First-principles data

| Compound | Space group | measured | Method | Energy of formation [eV per atom] |
|---|---|---|---|---|
| Ge1 Sc2 | Pnma | - | r2SCAN+rVV10 | -0.76 |
| Rh6 Sb1 Sn1 | Fm3̄m | - | DFT-r2SCAN | -0.25 |
| Rb4CdP2 | R-3m | - | r2SCAN+rVV10 | -0.43 |
| C3 Hf5 Sn2 | R3̄m | - | DFT-r2SCAN | -0.91 |
| Ag1 Mg1 Zn1 | Cmcm | - | DFT-r2SCAN | -0.12 |
| Hf14ZrOsO32 | P1 | - | DFT-r2SCAN | -3.59 |
| Nd2CuSnO6 | P21/m | - | DFT-r2SCAN | -2.57 |
| Bi7Ge8TaTe20 | Cm | - | r2SCAN+rVV10 | -0.13 |
| Pd5 Se4 | I4/m | - | DFT-r2SCAN | -0.26 |
| Ta1 Tc2 Zr1 | Fm3̄m | - | DFT-r2SCAN | -0.49 |
| LiMnO2 | Pmmn | formation enthalpy -839.4 kJ/mol, or -2.175 eV/atom (powder, 300 K) | DFT-HSE06 | -2.05 |
| O11 U2 V2 | P2₁/c | - | DFT-r2SCAN | -2.89 |